DFT results

When a Ni substitutional on Pd (next to 6 Sn and 3 Y) in YPdSn (P31m) (1 in 9) is calculated with PET-OMat-S (machine-learned potential), the energy of substitution is 0.63 eV.
When a (001)-oriented surface of Ta (elemental tantalum) (Im-3m) (4.9 Å film) is calculated with HSE06, the theoretical energy band gap is 0.00 eV. In the lab, bulk Ta (Im-3m) shows a band gap of 0 eV (a metal, no gap).
When InSbO$_{3}$ (R-3) is calculated with HSE06+D3(BJ) (remark: doubtful: it includes the strain energy of another functional's geometry), the E$_{form}$ is -1.48 eV/atom.
We ran r2SCAN on Cs$_{2}$SrSn$_{2}$Se$_{4}$ (C2/m) and found that its average electron effective mass is 0.36 m0.
When the (11-20) surface of SrAg2Zn (R3m) (6.8 Å film) is calculated with PBEsol (remark: doubtful: the cells may differ in a second way, such as a distortion that only some of them made, so their differences needn't come from the stated change), the surface energy γ is 0.79 J m⁻².
We ran vdW-DF2 on Al$_{3}$NAsSb (Cm) and found that its electronic DOS in a window of about ±0.4 eV centered on the Fermi energy is 0.197 states/eV per atom.
We ran BEEF-vdW on a (001)-oriented LaAlGe$_{2}$ surface (Cmcm) (11.8 Å film) and found that its theoretical energy band gap is 0.00 eV.
When a neutral Ti interstitial in HfTiO4 (Pnc2) (24-atom cell) is calculated with TM, the theoretical widest band gap in the vicinity of the Fermi level is 2.625 eV and the theoretical energy gap between occupied and unoccupied states is 0.000 eV. In the lab, HfTiO4 (orthorhombic, Pbcn) shows an optical gap of 3.42 eV (film, as deposited, indirect allowed transition, XPS Hf:Ti 0.48:0.52, optical absorption).
When the (100) surface of Al5P2Sb3 (Imm2) (8.3 Å film) is calculated with LDA (remark: doubtful: it includes the strain energy of another functional's geometry), the surface energy γ is 0.79 J m⁻².
When a (010)-oriented HfTa$_{5}$Mn$_{6}$ surface (Cmmm) (12.9 Å film) is calculated with PBEsol, the average nearest-neighbor distance is 2.592 Å, the geometric slab thickness excluding atomic radii is 10.77 Å and the minimum atomic pair distance r$_{min}$ is 2.560 Å.
We ran WC on a neutral Se-on-Sc antisite (next to 4 As and 2 Se) in Sc$_{2}$AsSe (P4/mmm) (32-atom cell, from the pure elements) (remark: doubtful: it includes the strain energy of another functional's geometry) and found that its defect formation enthalpy ΔH$_{f}$ is 5.35 eV.
When a (110)-oriented K$_{2}$NiO$_{2}$ surface (I4/mmm) (5.5 Å film) is calculated with HSE06, the largest atomic spin magnetic moment is 1.477 Bohr magnetons.
We ran r2SCAN on manganese aluminium boride MAB phase and found that its net magnetic moment μ is 0.18 Bohr magnetons per atom.
When La$_{10}$Ge$_{3}$As$_{3}$ (P-62m) is calculated with PBEsol, the electronic DOS in a window of about ±0.4 eV centered on the Fermi energy is 1.020 states/eV per atom.
When CsKO$_{8}$Cl$_{2}$ (R-3m) is calculated with HSE06+BSE, the binding energy E$_{b}$ of the lowest-energy direct exciton is 2.556 eV and the n at 589 nm including e–h interaction is 1.563.
When a thin film exposing the (010) face of Sc$_{3}$In$_{2}$Se$_{6}$ (about 12 Å thick (on the ordered crystal's own axes), with Bi for the outermost In) is calculated with vdW-DF3-opt2, the electronic DOS in a window of about ±0.2 eV centered on the Fermi energy is 0.324 states/eV per atom.